Computed values

## tetragonal Zr2Cu, (1 1 0) facet, 11.3 Å thick
GGA-PBEsol results
surface energy σ: 1.9 J/m2

## NiYb (space group Pnma)
r²SCAN results
ΔE_f: -0.3 eV per atom
expt.: formation enthalpy = -56 kJ/mol (direct reaction calorimetry)

## Sc3PtGa5 (space group P-62m), (10-10) facet, 17.2 Å thick
r2SCAN+SOC results
average DOS within approximately ±0.2 eV of the Fermi level: 0.393 states/eV per atom

## Ga2BN3 (space group Imm2)
r²SCAN results
calculated minimum direct band gap: 3.145 eV

## Ti4Ru6Bi2SbAs (space group Cm)
HSE results
mass per unit volume: 10.11 g/cm³
mean nearest-neighbour distance: 2.559 Å
lattice parameter a: 14.19 Å
length of lattice vector b: 4.378 Å
c-axis length: 7.595 Å
conventional unit-cell parameter β: 100.3 °

## Ta3Nb8 (space group C2/m), (0 0 1) facet, 6.2 Å thick
r²SCAN results
electron work function: 3.7 eV

## Sc4TeSe (space group Cmcm)
rMS-RPBEl results
remark: doubtful: it includes the strain energy of another functional's geometry
ΔE_f: -0.8 eV per atom

## Zr5Ru (space group P4/mmm)
r2SCAN+D3(BJ) results
ΔE_f: -0.2 eV per atom